orthorhombic TlMgVO4 (space group #62) was studied in r2SCAN+rVV10, where its net spin moment equals 0.00 μB/atom.

orthorhombic NaAlTe2 (space group #33) was studied in r²SCAN, where its high-frequency dielectric constant ε∞ (r2SCAN) equals 5.68.

cubic copper monoselenide (space group #216) was studied in PBEsol, quasi-harmonic to first order, where its direction-averaged linear CTE at 300 K from PBEsol equals 4.7 ppm/°C, its mean linear CTE (300–1000 K, PBEsol) equals 5.6 ppm/°C and its thermodynamic Gruneisen parameter γth from PBEsol at T = 300 K equals 0.56.

Within GGA-PBEsol, CaNiZnSi2 (space group I-4m2) is found to have a ρ(300 K) of 11.3 micro-ohm cm.

Within r²SCAN, hexagonal tantalum mononitride (space group #189) is found to have a minimum plasma frequency over polarization directions of 3.21 eV, a solar absorptivity of a planar surface of 54 %, a −ε1/ε2 at 633 nm of 0.00 and a reflectivity at 633 nm of 43 %.

Within isotropic Eliashberg theory in PBEsol, YMgPd2As2 (space group P63/mmc) is found to have a superconducting critical temperature Tc from the isotropic Eliashberg equations of 2.5 K.

Within r2SCAN+rVV10, orthorhombic lithium sulphide (space group #62) is found to have a volume per atom of 14.2 Å³/atom. In the lab, Li2S (Fm-3m) shows a volume of 15.62 Å³/atom (diffraction).

rhombohedral K3Pd2H3 (space group #166) was studied in r²SCAN, where its mass density equals 3.52 g/cm³, its crystal binding energy relative to isolated atoms equals 2.33 eV atom⁻¹ and its DOS at the Fermi level equals 0.258 per eV per atom.

monoclinic GeSeS (space group #9) (temperature: 300, bands: hse06, carriers: holes, doping: 19) was studied in strained cells' stresses (r2SCAN), where its longitudinal (P-wave) modulus fed into AMSET equals 41 GPa.

hexagonal KGeSiH (space group #186) was studied in G0W0 from r2SCAN (with r2SCAN's spin-orbit coupling added), where its calculated direct bandgap Eg,dir (G0W0 with SOC) equals 2.52 eV and its calculated G0W0+SOC direct–fundamental gap difference equals 0.12 eV.

Within a learned potential, quasi-harmonic to first order, on a structure that the potential relaxed and DFT didn't, hexagonal sodium fluoborate (space group #180) is found to have a MLIP-predicted CLTE at T = 300 K, averaged over the three axes of 36.4 ppm/°C, an average Grüneisen parameter at 300 K from a machine-learning potential of 1.28, a thermal pressure coefficient at 300 K from a machine-learning potential of 2.76 MPa/K, a linear thermal expansion coefficient along the a axis at 300 K from a machine-learning potential of 17.2 ppm/°C, an αb (300 K, MLIP) of 17.2 ppm/°C and an αc (300 K, MLIP) of 74.8 ppm/°C. In the lab, NaBF4 (Cmcm) shows a linear thermal expansion coefficient of 84.3 10⁻⁶/K (293 to 513 K, synchrotron powder XRD) and a linear thermal expansion coefficient of 24.9 10⁻⁶/K (along c, 293 to 513 K, synchrotron powder XRD).

Within r²SCAN, hexagonal Lu3Y2Ge3 (space group #193) is found to have a formation energy from the elements of -0.87 eV atom⁻¹.

rhombohedral BiSn2Te2 (space group #166) was studied in r²SCAN, where its volume per atom equals 31.8 Å³/atom.

Within isotropic Eliashberg theory in PBEsol, tetragonal ScZr2Sn (space group #123) is found to have a superconducting critical temperature Tc from the isotropic Eliashberg equations of 6.5 K.

LiAl(CN2)2 (space group Pnnm) was studied in r2SCAN+D4, where its formation energy from the elements equals -0.68 eV atom⁻¹.

rhombohedral TlBa2PbO6 (space group #148) (wavelength: 633, thickness: 200) was studied in PBEsol, from the optical spectrum, where its free-carrier plasma energy equals 2.35 eV.